1. intermetallic Ta<sub>2</sub>Mo<sub>3</sub>Ni [R-3m, No. 166]: EAM (force field) (remark: doubtful: it relaxed to a cell whose proportions differ from the given one's by over 8%) volume 16.4 Å³ per atom
2. Ga<sub>2</sub>Te<sub>5</sub> (gallium telluride) [I4/m, No. 87], applied [001]–[110] shear of +1.2%: r²SCAN mean distance to the nearest neighbour 2.705 Å, shortest distance from Ga to its first shell of neighbours 2.649 Å, longest distance from Ga to its first shell of neighbours 2.653 Å
3. KRbH2F4 [I422], at 4 GPa: LDA volume 12.1 Å³ per atom
4. ordered Mg<sub>0.25</sub>Cd<sub>0.25</sub>Zn<sub>0.5</sub>Te<sub>0.5</sub>S<sub>0.5</sub> [P2, No. 3]: PBEsol mean electron effective mass 0.13 electron masses
5. intermetallic SrZn<sub>2</sub>AgGa [I4mm, No. 107]: PET-MAD-S 1.6 (machine-learned potential) bulk modulus 57 GPa
6. Al<sub>7</sub>As<sub>4</sub>Sb<sub>3</sub> [R3m, No. 160], lattice fixed to that of Al<sub>7</sub>P<sub>4</sub>Sb<sub>3</sub>: SevenNet-0 (machine-learned potential) (remark: without LO-TO splitting) highest zone-center phonon frequency 366 cm⁻¹
7. intermetallic IrNi<sub>3</sub> [Pm-3m, No. 221]: AM05 volume 11.3 Å³ per atom
8. GaS (gallium sulfide) [Pnnm, No. 58], uniaxially strained by +2% along [100], zero transverse strain: PBEsol energy relative to the unstrained cell 0.558 meV/atom, uniaxial stress, positive in tension 0.412 GPa
9. Zr2TiN [P63/mmc]: PBEsol volume 16.3 Å³ per atom
10. BaO<sub>2</sub> (barium oxide) [Cmcm, No. 63], uniaxially strained by -3.6% along [010], zero transverse strain: PBEsol lowest optical phonon at the zone centre (negative if imaginary) 91.93 cm⁻¹, mean electronic relative permittivity 3.268, long-wavelength refractive index (mean over directions) 1.808 [experiment: unstrained BaO2 (I4/mmm): refractive index = 1.775 (at 589 nm, middle principal value)]
11. intermetallic TiAg<sub>2</sub> [P6/mmm, No. 191]: PBEsol volume 16.5 Å³ per atom
12. TiNi2Si2 [I4/mmm]: HSEsol (remark: without LO-TO splitting) highest zone-center phonon frequency 571 cm⁻¹
13. InAlBAs3 [Cm]: LDA mean electron effective mass 0.31 electron masses
14. Zr<sub>2</sub>C (zirconium carbide) [P-3m1, No. 164], lattice fixed to that of Nb<sub>2</sub>C: PBEsol lowest optical phonon at the zone centre (negative if imaginary) 208.9 cm⁻¹
15. ordered In<sub>0.5</sub>Ga<sub>0.5</sub>S [C2/c, No. 15]: WC hole mass (harmonic mean over directions) 0.464 m_e
16. Ti2CoAl3 [R-3m], at 2 GPa: PBEsol volume 14.2 Å³ per atom
17. Pb<sub>2</sub>Sn<sub>3</sub>HgSe<sub>6</sub> (lead tin mercury selenide) [Cm, No. 8], lattice fixed to that of Pb<sub>2</sub>Sn<sub>3</sub>HgS<sub>6</sub>: r2SCAN+SOC calculated band gap 0.00 eV
18. intermetallic HfSc<sub>3</sub>Ta<sub>4</sub>Ga<sub>4</sub> [I4mm, No. 107], uniaxially strained by -3% along [100]: SevenNet-0 (machine-learned potential) volume 19.3 Å³ per atom
19. Ti<sub>4</sub>ZnC<sub>2</sub>P [P-6m2, No. 187]: optB86b-vdW volume 13.1 Å³ per atom
20. ordered MgLaAuSi<sub>1.5</sub>Ge<sub>0.5</sub> [C2, No. 5]: r2SCAN+SOC volume 20.2 Å³ per atom
21. ScAsO<sub>4</sub> [Cmmm, No. 65]: PBEsol volume 10.6 Å³ per atom
22. intermetallic Au<sub>5</sub>Sn [C2, No. 5]: r²SCAN volume 18.4 Å³ per atom [experiment: Au5Sn (R32): volume = 17.88 Å³/atom (diffraction)]
23. NiB<sub>2</sub> (nickel boride) [Pmmn, No. 59]: HSE06 volume 7.8 Å³ per atom
24. Pt3S4Se2 [P3m1]: MGGAC mean electron effective mass 0.31 electron masses
25. InAl<sub>3</sub>Ga<sub>3</sub>P<sub>4</sub>Sb<sub>3</sub> [Cm, No. 8], (001) plane strained biaxially by +1.5%: PBEsol energy relative to the unstrained cell 3.919 meV/atom, mean in-plane stress, positive in tension 1.702 GPa
26. ScInZr<sub>2</sub>B<sub>4</sub> (scandium indium zirconium boride) [Cmmm, No. 65]: HSE06 formation energy 0.16 eV per atom
27. Heusler Co<sub>2</sub>MnTi: r²SCAN (remark: doubtful) net magnetic moment 1.25 μB per atom
28. In2Al2NAs3 [P-4m2]: PBEsol+D3(BJ)-ATM formation energy -0.13 eV per atom
29. PbHg2ZnS4 [I-42m]: PBEsol0+SOC volume 25.1 Å³ per atom
30. GaAl4P5 [I-4]: r²SCAN (remark: without LO-TO splitting) highest zone-center phonon frequency 441 cm⁻¹
31. Ca8SnGeP2 [I4/mmm], at 2 GPa: MS-PBEl volume 29.3 Å³ per atom
32. RhGeO4 [Cmmm], +2% uniaxial strain along [010]: PBEsol density of states within about 0.2 eV of the Fermi level 0.506 states/eV per atom, energy relative to the unstrained cell 6.281 meV/atom, uniaxial stress, positive in tension 9.678 GPa